Simulation summary

(10-10)-oriented Ca3AuIn3Ge2 surface (space group No. 189), thickness t = 12.7 Å
functional: r²SCAN
computed energy gap: 0.00 eV

(001)-oriented SrY2F8 surface (space group No. 5), thickness t = 5.1 Å
functional: HSE
computed energy gap: 8.55 eV

(100)-oriented Ag2AlBO4 surface (space group No. 82), thickness t = 12.0 Å
functional: r²SCAN
computed energy gap: 1.26 eV

RbDyO2 (space group R-3m)
functional: GGA-PBEsol
computed energy gap: 0.00 eV

ThPtAl (space group P-62m)
functional: HSE
computed energy gap: 0.00 eV

Hf6Sb2As, (10-10) film, about 13 Å thick (on the ordered crystal's own axes)
functional: r²SCAN
computed energy gap: 0.00 eV

Ba2Pt6SiAs (space group No. 166)
functional: HSE
computed energy gap: 0.00 eV

CeCuAl (space group No. 189)
functional: r²SCAN
computed energy gap: 0.00 eV

AGS (AgGaS2) (space group No. 33), (010) facet, thickness t = 7.9 Å
functional: HISS
computed energy gap: 3.36 eV
observed: AgGaS2 (Pna21): band gap 2.7 eV (nanostructure, 295 K, optical absorption)

MgRuGa (space group Amm2)
functional: mBEEF
computed energy gap: 0.00 eV

Cu2SnTe3 (space group No. 44)
functional: MS-B86bl
computed energy gap: 0.00 eV

(10-11)-oriented MgBe2N2 surface (space group No. 164), thickness t = 9.1 Å
functional: HISS
computed energy gap: 4.16 eV

ZrPtSSe3 (space group No. 6), free-standing 2D crystal, 2-layer stack
functional: HSE06+D3
computed energy gap: 1.11 eV

holmium nickel borocarbide (HoNi2B2C) (space group No. 139)
functional: HSE
computed energy gap: 0.00 eV
observed: band gap 0 eV (a metal, no gap)

La2Ir, (10-10) thin film, thickness ~11 Å, Lu replacing the outermost La atoms
functional: HSE
computed energy gap: 0.00 eV

ZrTaNb4W2S16 (space group No. 38)
functional: r2SCAN+D3(BJ)
computed energy gap: 0.00 eV

Li3Ta2NbCo3Al3 (space group No. 44)
functional: MGGAC
computed energy gap: 1.01 eV

(10-10)-oriented NbAu2 surface (space group No. 191), thickness t = 12.0 Å
functional: DFT-LDA
computed energy gap: 0.00 eV

V8Cr (space group I4/mmm), (101) surface, 5.6 Å film
functional: HISS
computed energy gap: 0.00 eV

MgNiSi (space group No. 62)
functional: HSEsol
computed energy gap: 0.00 eV

ordered GeS0.25Se0.5Te0.25 (space group No. 6), free-standing 2D crystal, 3-layer stack
functional: GW (G0W0 from r2SCAN)
computed energy gap: 1.53 eV

(11-20)-oriented Sr2CuGa surface (space group No. 160), thickness t = 6.5 Å
functional: HISS
computed energy gap: 0.00 eV

Sc3Cu (space group Immm), (010) surface, 7.1 Å film
functional: HISS
computed energy gap: 0.00 eV

CdNbVO6 (space group No. 38)
functional: DD-RSH-CAM
computed energy gap: 6.24 eV

ordered Ti2PdSi0.5Ge1.5 (space group No. 38)
functional: r2SCAN+SOC
computed energy gap: 0.00 eV

CsAg3Se2 (space group No. 12)
functional: GGA-PBEsol
remark: doubtful: the gap is so narrow that the bands may be crossed or inverted
computed energy gap: 0.09 eV

SbSe2 (space group No. 12)
functional: r2SCAN+D4
computed energy gap: 0.93 eV

La2Au4Ag3 (space group No. 69)
functional: BEEF-vdW
computed energy gap: 0.00 eV

(100)-oriented Ti2PdNi2 surface (space group No. 127), thickness t = 13.5 Å
functional: AM05
computed energy gap: 0.00 eV

Mg2PdAu8 (space group No. 12)
functional: r2SCAN+rVV10
computed energy gap: 0.00 eV

FeIr2 (space group No. 164)
functional: MGGAC
computed energy gap: 0.00 eV

PdSe6I2 (space group No. 2), free-standing 2D crystal, 3-layer stack
functional: r2SCAN+D3(BJ)
computed energy gap: 0.90 eV